Calculated properties

Crystal	Space group	System	measured	Method	Remark	Result
GaPd2Sc	P6_3/mmc	-	-	optB88-vdW	-	theoretical band-gap energy 0.00 eV
arsenic(III) selenide	-	freestanding sheet	-	HSE06 hybrid DFT	-	theoretical largest E_g near the Fermi energy 1.129 eV; theoretical energy separation between the highest filled and lowest empty states 1.129 eV
CuTi4Zn	-	(110)-oriented slab, about 10 Å thick	-	GGA-PBEsol	-	theoretical band-gap energy 0.00 eV
InPtZr	F-43m	neutral point defect Va_Pt, 24-atom cell, from the pure elements	-	PET-MAD-S 1.6 (machine-learned potential)	-	defect formation energy 3.65 eV
manganese disulphide	R-3m	freestanding sheet, 2 layers	bulk MnS2 (Pa-3): band gap = 2.0 eV (approximate value quoted from Zhou et al.)	HSE06 hybrid DFT	doubtful	theoretical band-gap energy 0.49 eV
BRbS2	R-3c	-	volume = 26.48 Å³/atom (diffraction)	PET-OMAD-S (machine-learned potential)	-	cell volume per atom 26.8 Å^3/atom
CSY2	R-3m	point defect Si_C, 1 in 7	-	SevenNet-l3i5+D3(BJ) (machine-learned potential)	-	substitution energy E_sub 0.57 eV
NNbO2Sr	P4mm	-	NNbO2Sr (alloy, I4/mcm): band gap = 1.9 eV (optical absorption edge)	BEEF-vdW	-	theoretical largest E_g near the Fermi energy 2.138 eV; theoretical energy separation between the highest filled and lowest empty states 2.138 eV
AlCuSeTe (010) surface	Cc	8.2 Å film	-	HISS	doubtful: it includes the strain energy of another functional's geometry	surface formation energy 0.44 J/m²
ordered CoGa0.25Al0.75	Pmmm	point defect Ge_Al (site 2 of 2), 1 in 12	-	r2SCAN+rVV10	-	electronic density of states near the Fermi level (within about 0.4 eV) 0.555 states/eV per atom
AlNaP2Se6	-	neutral point defect Va_Na in a sheet, 40-atom cell, from the pure elements	-	SevenNet-0 (machine-learned potential)	-	defect formation energy 2.09 eV
O8Pb3Sn	Pm	-	-	r2SCAN meta-GGA	-	cell volume per atom 13.0 Å^3/atom
GeO4V	I4_1md	-	-	DFT-LDA	doubtful: it includes the strain energy of another functional's geometry	GeO2–VO2 mixing energy (P42/mnm endmembers as reference) 48.78 meV/atom
B2GeRh5Sc2	P4/mbm	point defect Zr_Sc, 1 in 8	-	r2SCAN meta-GGA	-	substitution energy E_sub 0.44 eV
sodium cyanamide (100) surface	C2/m	14.2 Å film	-	SOGGA	-	electron affinity (EA) 1.65 eV
triiron aluminide	Fm-3m	point defect Mo_Al, 1 in 8	-	PBEsol+DMFT	-	largest persistent d-electron local moment in the paramagnet 2.387 μB; largest unscreened (instantaneous) d-shell local moment 2.656 μB